First-principles data

1. RbAgZnSe₂ (C2/m): DD-PBE0 calculated width of the largest electronic gap close to EF 2.806 eV, calculated E_gap (HOMO-LUMO) 2.806 eV
2. spinel Mg₂SiO₄, Br substitutional on O, on 1 of 32 sublattice sites: DD-RSH-CAM (remark: doubtful) calculated width of the largest electronic gap close to EF 4.343 eV; vs measured: undoped Mg2SiO4 (forsterite, Pnma): band gap 8.8 eV
3. CaAlAsO (P6₃mc), neutral vacant O site, 32-atom supercell: PBEsol calculated width of the largest electronic gap close to EF 1.606 eV, calculated E_gap (HOMO-LUMO) 1.606 eV
4. orthorhombic Ba₂SiO₄, Na substitutional on Ba (20-fold site), on 1 of 8 sublattice sites: DD-PBE0 calculated width of the largest electronic gap close to EF 5.239 eV, total spin moment ms of the cell 1 μ_B, maximum spin magnetic moment on a single atom 0.547 μ_B
5. BaZrGeO5 (C2/c), Bi substituting for Ge, 1 in 4: SCAN+rVV10 calculated width of the largest electronic gap close to EF 2.448 eV, calculated E_gap (HOMO-LUMO) 0.495 eV
6. Cs₂VF₄ (I4/mmm), S substitutional on F (next to 1 V), on 1 of 20 sublattice sites: HSE06 (remark: not the ground state) calculated width of the largest electronic gap close to EF 1.689 eV, calculated E_gap (HOMO-LUMO) 0.670 eV, total spin moment ms of the cell 14 μ_B, maximum spin magnetic moment on a single atom 2.697 μ_B
7. RbLiCdS₂ (I4̄m2), Be substitutional on Li, on 1 of 5 sublattice sites: r²SCAN+rVV10 calculated width of the largest electronic gap close to EF 2.474 eV, calculated E_gap (HOMO-LUMO) 0.000 eV
8. Ba₂ZrTiO₆ (Fm3̄m): r²SCAN50 calculated width of the largest electronic gap close to EF 7.356 eV, calculated E_gap (HOMO-LUMO) 7.356 eV; vs measured: Ba2ZrTiO6 (alloy, Pm-3m): band gap 3.3 eV (diffuse reflectance)